O₅PbTlV (C2/c, monoclinic) by r²SCAN => mh at 15° to the (001) plane normal 1.1 mₑ, hole effective mass at 15 degrees from the crystallographic a direction 1.9 mₑ, hole mass along the b-axis 20 mₑ
CdLa₄Ru (F4̄3m, cubic) by r²SCAN => K0 49 GPa
GdCu2Si2 (I4/mmm) by r²SCAN => average QTAIM atomic volume of Gd 16.7 Å3, average QTAIM atomic volume of Cu 13.9 Å3, average QTAIM atomic volume of Si 17.2 Å3
La8Sn2Ge (C2/m) by r²SCAN => mean Bader effective charge QB of La 0.72 e, mean Bader effective charge QB of Sn -1.89 e, mean Bader effective charge QB of Ge -1.98 e
Au₂Dy₂In (P4/mbm, tetragonal) by r²SCAN => reflectivity (450 nm) 49 %, reflectivity (550 nm) 46 %, reflectivity (633 nm) 65 %, reflectivity (650 nm) 66 %
K3CdH5 (I4/mcm) by r²SCAN => energy offset between the first and second valence bands 0.16 eV
NbSe2 (P63/mmc) by r²SCAN+rVV10 => modulus of rigidity (G) 29.0 GPa, Young modulus 71.4 GPa, Poisson's ratio (μ) 0.23, density ρ 6.30 g/cm^3, bulk modulus −V(∂P/∂V) 36.4 GPa, A^U 2.5 [expt.: NbSe2 (hexagonal, high-temperature form): density 6.46 g/cm³]
PtSrZn (Pnma, orthorhombic) by r²SCAN => average QTAIM atomic volume of Sr 18.2 Å3, average QTAIM atomic volume of Pt 30.1 Å3, average QTAIM atomic volume of Zn 17.0 Å3
InPu₂Te₆Tl₃ (C2/m, monoclinic) by r²SCAN+rVV10 => shortest In–Te bond length 3.00 Å, shortest Pu–Te bond length 3.14 Å, shortest Tl–Te bond length 3.42 Å
Sr2Ni4SnAs3 (P-4m2) by r²SCAN => shortest Ni–As bond length 2.42 Å, shortest Ni–Sn bond length 2.52 Å, shortest Sr–Ni bond length 3.18 Å
Cu₄LaY (Immm, orthorhombic) by r²SCAN => zz component of the La electric-field-gradient tensor in its principal axis system -2.02 ×10²¹ V/m², asymmetry parameter η of the La EFG tensor 0.02, magnitude of CQ(La) 10.1 MHz, maximum lanthanum nuclear quadrupole resonance (NQR) frequency 2.16 MHz, zz component of the Y electric-field-gradient tensor in its principal axis system -1.14 ×10²¹ V/m², asymmetry parameter η of the Y EFG tensor 0.67
F₄K₂Sr (Pbam, orthorhombic) by r²SCAN => energy above the hull (EAH) 42 meV/atom, crystal binding energy relative to isolated atoms 4.45 eV per atom, density ρ 3.04 g/cm^3
Al₃C₃Nb₄Ti₂ (C2/c, monoclinic) by r²SCAN => Fermi-level density of states 0.34 per eV per atom
D022 Pt₃V by r²SCAN => absorption cross section per unit volume of a small sphere in water from 400 to 700 nm 8.7 μm²/μm³, absorption cross section per unit volume of a small sphere in water from 700 to 1350 nm 3.4 μm²/μm³
AsC₂Hf₃ (P6₃/mmc, hexagonal) by r²SCAN => free-carrier plasma energy without interband screening 4.40 eV, lowest of the three principal unscreened plasma energies 2.09 eV, lowest plasmon energy 20.70 eV, solar energy absorption of an opaque layer 49 %, T_vis of a 10 nm film 21 %, bandwidth of hyperbolic dispersion 0.57 eV
CrLa₃O₆S₃W (P6₃/m, hexagonal) by r²SCAN => magnetic moment per atom 0.00 μB/atom
Hf₃NSi (Cmcm, orthorhombic) by r²SCAN => ε″ (interband, 3 eV) 13, ε″ (interband, 5 eV) 9.0
Rh₂Ti₃Zn₃ (P6̄2m, hexagonal) by r²SCAN => real part of the dielectric function at 633 nm -3.2, imaginary part of the dielectric function at 633 nm 28
BaTiP2S8 (P-3) by r²SCAN => electron DOS mass mde 8.2 mₑ, Nc at 300 K 5.9e+20 cm⁻³, gap to the next-higher conduction band 0.00 eV, effective hole mass 1.2 mₑ, hole DOS mass mdh 1.9 mₑ, effective density of states for holes at T = 300 K 6.6e+19 cm⁻³
P₂S₈Sr₃ (R3̄c, rhombohedral) by r²SCAN+rVV10 => K0 32 GPa
Pr(SO4)Cl (P21/c) by r²SCAN shifted to the HSE06 gap => index of refraction at 589 nm along a principal axis tilted 13° from a 1.78, index of refraction at 589 nm for light polarized 37° from the c-axis 1.79, refractive index along the b axis at 589 nm 1.81
Br₆CaTh (Pmma, orthorhombic) by r²SCAN+rVV10 shifted to the HSE06 gap => direct absorption onset at α = 1 μm⁻¹ 3.80 eV, computed excess of the optical onset over the energy gap 0.51 eV, direct absorption onset at α = 10 μm⁻¹ 4.11 eV, direct optical absorption coefficient α at λ = 589 nm 0.00 per μm, theoretical maximum power conversion efficiency of a 0.5 μm thick solar cell from direct absorption 0.4 %
Ca₆P₂Pt (P6̄2m, hexagonal) by r²SCAN+rVV10 => zz component of the P electric-field-gradient tensor in its principal axis system 1.40 ×10²¹ V/m², asymmetry parameter η of the P EFG tensor 0.00
Sc8Ru2Sn (Imm2) by r²SCAN => mean Bader effective charge QB of Sc 1.27 e, mean Bader effective charge QB of Ru -3.79 e, mean Bader effective charge QB of Sn -2.56 e
BaCaPd4 (F-43m) by r²SCAN => modulus of rigidity (G) 29.2 GPa, Young modulus 79.0 GPa, Poisson's ratio (μ) 0.35, density ρ 8.26 g/cm^3, bulk modulus −V(∂P/∂V) 89.8 GPa, A^U 0.40
Fe₂Zn₂₀Zr (Fd3̄m, cubic) by r²SCAN => modulus of rigidity (G) 53.1 GPa, Young modulus 136 GPa, Poisson's ratio (μ) 0.28, density ρ 7.66 g/cm^3, bulk modulus −V(∂P/∂V) 104 GPa, A^U 0.17
K₂Li₂Se₄Th (C2/m, monoclinic) by r²SCAN+rVV10 => mean Bader effective charge QB of K 0.82 e, mean Bader effective charge QB of Li 0.87 e, mean Bader effective charge QB of Th 2.22 e, mean Bader effective charge QB of Se -1.40 e
C₄H₁₁NO₄ (Pca2₁, orthorhombic) by r²SCAN+rVV10 => mean atomic volume 7.8 Å³/atom [expt.: volume 8.47 Å³/atom (298 K, diffraction)]
Ti5Pd4Cu (Pmmm) by r²SCAN => product of resistivity and electron mean free path along the least favourable axis 22.6 ×10⁻¹⁶ Ω m²
Sr3VO6 (Cmc21) by r²SCAN shifted to the HSE06 gap => na(589 nm) 1.87, refractive index along the b axis at 589 nm 1.86, nc(589 nm) 3.15
Ba₂GaPd₄Sb₃ (P4̄m2, tetragonal) by r²SCAN => mean Bader effective charge QB of Ba 1.28 e, mean Bader effective charge QB of Pd -0.64 e, mean Bader effective charge QB of Ga 0.23 e, mean Bader effective charge QB of Sb -0.09 e
GeO₆Sr₂Zr (Fm3̄m, cubic) by r²SCAN => zz component of the Sr electric-field-gradient tensor in its principal axis system 0.00 ×10²¹ V/m², zz component of the Zr electric-field-gradient tensor in its principal axis system 0.00 ×10²¹ V/m², zz component of the Ge electric-field-gradient tensor in its principal axis system 0.00 ×10²¹ V/m², zz component of the O electric-field-gradient tensor in its principal axis system 5.26 ×10²¹ V/m², asymmetry parameter η of the O EFG tensor 0.00, magnitude of CQ(O) 3.26 MHz